Within DFT-r2SCAN, Au2SnSr [R-3m] is found to have a volume of 25.6 A^3/atom.
Si5Ti3 [P-62m] (in the unit cell of Sc3Si5) was studied in DFT-PBEsol, where its density of states within about 0.2 eV of the Fermi energy equals 0.762 states/eV per atom.
InS [Pnnm] (ε_biax = +0.5% in the (100) plane) was studied in DFT-r2SCAN, where its volume equals 24.8 A^3/atom. Experimentally, unstrained InS (Pnnm) has a volume of 23.29 Å³/atom (diffraction).
Within DFT-PBEsol, MnIn [P6/mmm] (-1% uniaxial strain along [11-20]) is found to have a density of states within about 0.2 eV of the Fermi energy of 1.034 states/eV per atom, a spin polarization near the Fermi level of -49.44 %, a largest single-site spin moment (m_max) of 2.859 μB, an E(ε) − E(0) of 0.300 meV/atom and a σ (uniaxial, tension positive) of -0.701 GPa.